DFT results

compound; space group; case; measured; theory; remark; result
NiCoGeSi; Pmn2_1, #31; -; -; GGA-PBEsol; -; mean density of states in a window of roughly ±0.4 eV centred on EF 0.381 states/eV per atom
PtZrSe3Te; P3m1, #156; -; -; PBE+D3(BJ); -; mean density of states in a window of roughly ±0.4 eV centred on EF 0.262 states/eV per atom
ZnSiSb2; R3m, #160; aluminum substitutional on silicon (AlSi), 1 in every 13 substituted; -; GGA-PBEsol; -; mean density of states in a window of roughly ±0.4 eV centred on EF 0.217 states/eV per atom
AlTi2C MAX phase; P6_3/mmc, #194; neutral aluminum-on-titanium antisite (AlTi), simulation box of 32 atoms; -; GGA-PBE; -; mean density of states in a window of roughly ±0.4 eV centred on EF 0.408 states/eV per atom
rhombohedral FeLaO3; R-3c, #167; -; FeLaO3 (orthorhombic perovskite, Pnma): ordered moment = 4.6 μB (for Fe); GGA-PBEsol; -; "mean density of states in a window of roughly ±0.4 eV centred on EF 0.511 states/eV per atom; DOS spin polarization near EF -53.13 %; maximum site-projected spin moment 2.967 μ_B"
antiperovskite AlGd3C; -; -; -; GGA-PBE; -; "mean density of states in a window of roughly ±0.4 eV centred on EF 0.553 states/eV per atom; DOS spin polarization near EF -14.23 %; maximum site-projected spin moment 6.821 μ_B"
ordered Ge0.5SiSn0.5C; P3m1, #156; -; -; DFT-LDA; -; mean density of states in a window of roughly ±0.4 eV centred on EF 0.125 states/eV per atom
MoN; P6_3/mmc, #194; chromium substitutional on molybdenum (CrMo) (site 1 of 2), 1 in every 16 substituted; -; WC; doubtful; mean density of states in a window of roughly ±0.4 eV centred on EF 0.461 states/eV per atom
SnAlNb6; Pm-3, #200; -; -; WC; -; mean density of states in a window of roughly ±0.4 eV centred on EF 1.208 states/eV per atom
Hf3CN2; P-3m1, #164; neutral vacant hafnium site (VHf) (next to 6 N), simulation box of 24 atoms; -; GGA-PBEsol; -; mean density of states in a window of roughly ±0.4 eV centred on EF 0.166 states/eV per atom
Mo2W; P-3m1, #164; zirconium substitutional on tungsten (ZrW), doped with 25% zirconium; -; DFT-LDA; -; mean density of states in a window of roughly ±0.4 eV centred on EF 0.552 states/eV per atom
MoTaS3Se; P3m1, #156; arsenic substitutional on sulfur (AsS) (site 2 of 3), doped with 16.7% arsenic; -; r²SCAN+D3(BJ); doubtful; mean density of states in a window of roughly ±0.4 eV centred on EF 0.520 states/eV per atom
A15 Mo3Al; Pm-3n; -; -; GGA-PBEsol; -; mean density of states in a window of roughly ±0.4 eV centred on EF 0.427 states/eV per atom
MoTiN2; P6_3/mmc, #194; -; -; optB88-vdW; -; mean density of states in a window of roughly ±0.4 eV centred on EF 0.544 states/eV per atom
MoReS2Te2; Imm2; -; -; GGA-PBE; -; mean density of states in a window of roughly ±0.4 eV centred on EF 0.403 states/eV per atom
NbMoS3Se; P3m1; -; -; r²SCAN+rVV10; -; mean density of states in a window of roughly ±0.4 eV centred on EF 0.361 states/eV per atom
AuAg3Cu8Sn4; Cm; neutral Ag-on-Cu antisite (site 6 of 6), 32-atom cell; -; r2SCAN meta-GGA; -; mean density of states in a window of roughly ±0.4 eV centred on EF 0.273 states/eV per atom
ZrN; P6_3/mmc, #194; neutral vacant zirconium site (VZr), simulation box of 36 atoms; -; DFT-LDA; -; mean density of states in a window of roughly ±0.4 eV centred on EF 0.284 states/eV per atom
Ga4Al2As3I3; Cm, #8; -; -; DFT-LDA; -; mean density of states in a window of roughly ±0.4 eV centred on EF 0.181 states/eV per atom
AlCuPt2; P4/mmm, #123; -; -; DFT-LDA; -; mean density of states in a window of roughly ±0.4 eV centred on EF 0.206 states/eV per atom
ordered W0.5Mo0.5; Cmme, #67; neutral tungsten-on-molybdenum antisite (WMo), simulation box of 36 atoms; -; RPBE; -; mean density of states in a window of roughly ±0.4 eV centred on EF 0.530 states/eV per atom
TaWSi2C4; P3m1; P substituting for C (next to 3 Si and 1 Ta), 1 in 16; -; r2SCAN meta-GGA; -; mean density of states in a window of roughly ±0.4 eV centred on EF 0.290 states/eV per atom
TiZrHfN3; C2, #5; carbon substitutional on nitrogen (CN) (site 2 of 3), 1 in every 15 substituted; -; GGA-PBEsol; -; mean density of states in a window of roughly ±0.4 eV centred on EF 0.366 states/eV per atom
MnP-type NiSi; Pnma; Ga substituting for Si, under -0.5% of biaxial strain in the (001) plane, 12.5% Ga; -; DFT-LDA; -; mean density of states in a window of roughly ±0.4 eV centred on EF 0.248 states/eV per atom
Al6TaTi; Cmmm, #65; -; -; rSCAN; -; mean density of states in a window of roughly ±0.4 eV centred on EF 0.290 states/eV per atom
Ru3IrO8; P2/m; N substituting for O (site 4 of 4), 12.5% N; -; AM05; -; mean density of states in a window of roughly ±0.4 eV centred on EF 0.576 states/eV per atom
WSiC2; R3m, #160; -; -; GGA-PBE; -; mean density of states in a window of roughly ±0.4 eV centred on EF 0.403 states/eV per atom
MgCu2-type Al2Sr; -; barium substitutional on strontium (BaSr), doped with 25% barium; -; DFT-LDA; -; mean density of states in a window of roughly ±0.4 eV centred on EF 0.515 states/eV per atom
WV2NbSi8; Pmmm, #47; manganese substitutional on vanadium (Mn_V), 1 in every 4 substituted; -; GGA-PBE; -; mean density of states in a window of roughly ±0.4 eV centred on EF 0.338 states/eV per atom
ordered Sn0.5Ge0.25Si0.25; P3m1, #156; boron substitutional on silicon (BSi) (next to 1 Ge and 3 Sn), 1 in every 8 substituted; -; r2SCAN meta-GGA; -; mean density of states in a window of roughly ±0.4 eV centred on EF 0.116 states/eV per atom
Pt2TiS2Se4; P3m1, #156; -; -; PBE+D3(BJ); -; mean density of states in a window of roughly ±0.4 eV centred on EF 0.296 states/eV per atom
TaPt3S2Se6; Pm; -; -; GGA-PBE; -; mean density of states in a window of roughly ±0.4 eV centred on EF 0.256 states/eV per atom